PBEsol gives tetragonal InVO<sub>4</sub> (space group I4<sub>1</sub>/a, tetragonal) (remark: without LO-TO splitting) a highest Γ-point phonon frequency of 812 cm⁻¹. In experiments on InVO4 (Cmcm), the highest zone-centre phonon is 918 cm⁻¹ (Raman).
SevenNet-l3i5 (machine-learned potential) predicts that monoclinic ordered Hf<sub>0.25</sub>Ti<sub>0.75</sub>Se<sub>2</sub> (space group Cm, monoclinic) (remark: without LO-TO splitting) has a highest Γ-point phonon frequency of 305 cm⁻¹.
LDA gives hexagonal PCl<sub>3</sub> (space group P6<sub>3</sub>, hexagonal) (remark: without LO-TO splitting) a highest Γ-point phonon frequency of 475 cm⁻¹.
SevenNet-0 (machine-learned potential) predicts that a 2D slab of ScSbSeTe<sub>2</sub> (in-plane strain: +2%, biaxial) (remark: without LO-TO splitting) has a highest Γ-point phonon frequency of 197 cm⁻¹.
PET-OMAD-S (machine-learned potential) gives orthorhombic ordered In<sub>0.8</sub>Al<sub>0.2</sub>Sb (space group Imm2, orthorhombic) (remark: without LO-TO splitting) a highest Γ-point phonon frequency of 295 cm⁻¹.
PBEsol gives hexagonal ordered Cd<sub>0.5</sub>Zn<sub>0.5</sub>Se (space group P6<sub>3</sub>mc, hexagonal) (biaxially strained by -3% in the (0001) plane) (remark: without LO-TO splitting) a highest Γ-point phonon frequency of 242 cm⁻¹.
MACE-MPA-0 (machine-learned potential) predicts that monoclinic Ti<sub>3</sub>VO<sub>8</sub> (space group Cm, monoclinic) (remark: without LO-TO splitting) has a highest Γ-point phonon frequency of 725 cm⁻¹.
LDA predicts that a 2D slab of ZrS<sub>2</sub> (in-plane strain: +2%, biaxial) (remark: without LO-TO splitting) has a highest Γ-point phonon frequency of 334 cm⁻¹.
PET-OMat-S (machine-learned potential) predicts that rhombohedral Mo<sub>3</sub>C<sub>2</sub>P (space group R32, rhombohedral) (remark: without LO-TO splitting) has a highest Γ-point phonon frequency of 494 cm⁻¹.
r2SCAN+rVV10 predicts that trigonal H<sub>2</sub>NiO<sub>2</sub> (space group P-3m1, trigonal) (at p = 0.5 GPa) (remark: without LO-TO splitting) has a highest Γ-point phonon frequency of 3751 cm⁻¹. In the lab, H2NiO2 (beta, brucite type, P-3m1) at ambient pressure shows a highest zone-centre phonon of 3636 cm⁻¹ (powder, 300 K, FTIR transmission).
PET-OMAD-S+D3(BJ) (machine-learned potential) predicts that 2H-GaSb (biaxially strained by -0.5% in the (0001) plane) (remark: without LO-TO splitting) has a highest Γ-point phonon frequency of 227 cm⁻¹. As measured, unstrained GaSb (zinc blende, F-43m) has a highest zone-centre phonon of 225.6 cm⁻¹ (Raman scattering).
PBE+D3 predicts that Al2AsP (space group P3m1) (remark: without LO-TO splitting) has a highest Γ-point phonon frequency of 416 cm⁻¹.
PBE predicts that NbAs (space group I41md) (+2.4% biaxial strain in the (001) plane, other dimensions held) (remark: without LO-TO splitting) has a highest Γ-point phonon frequency of 240 cm⁻¹. In the lab, NbAs (I41md) shows a highest zone-centre phonon of 268 cm⁻¹ (at room temperature, by Raman spectroscopy, on a single crystal).
PBE gives NbN (space group Fm-3m) (remark: without LO-TO splitting) a highest Γ-point phonon frequency of 375 cm⁻¹.
PBE predicts that orthorhombic ordered Mg<sub>0.5</sub>Zn<sub>0.5</sub>F<sub>2</sub> (space group Cmmm, orthorhombic) (remark: without LO-TO splitting) has a highest Γ-point phonon frequency of 491 cm⁻¹.
MACE-MPA-0 (machine-learned potential) gives monoclinic ordered In<sub>0.25</sub>Ga<sub>0.375</sub>Al<sub>0.375</sub>N (space group Pm, monoclinic) (remark: without LO-TO splitting) a highest Γ-point phonon frequency of 756 cm⁻¹.